Computed values

NiTi2S4 (C2/m)
functional: revPBE
heat of formation: -1.12 eV atom⁻¹

Ni2NCl (P-4m2)
functional: PBEsol
frequency of the lowest Γ-point optical mode (negative values denote imaginary frequencies): 146.2 cm^-1

Sc2O2Se (I4/mmm), at 9 GPa
functional: HSEsol
computed lowest direct band-gap energy E_dir: 3.208 eV

alpha-quartz SiO2 (P3_221)
functional: CHGNet 0.3.0 (machine-learned potential)
energy per atom referenced to the Cc structure: 14.49 meV/atom

K3Sb (P6_3/mmc)
functional: LDA
average volume per atom: 39.5 Å^3/atom
observed: volume 42.02 Å³/atom (diffraction)

Pb2AlNbO6 (P4/mmm), at the lattice parameters of Pb2SbNbO6
functional: PBEsol
mean NN distance: 2.183 angstrom
average nearest-neighbor distance at the 6-coordinate Al site: 2.068 angstrom

cubic perovskite RbCuF3
functional: LDA
average DOS within approximately ±0.4 eV of the Fermi level: 0.324 states/eV per atom

Ta2NbC3 (C2/c)
functional: PBEsol
remark: doubtful: it includes the strain energy of another functional's geometry
relative energy vs. Immm ordering: 0.578 meV/atom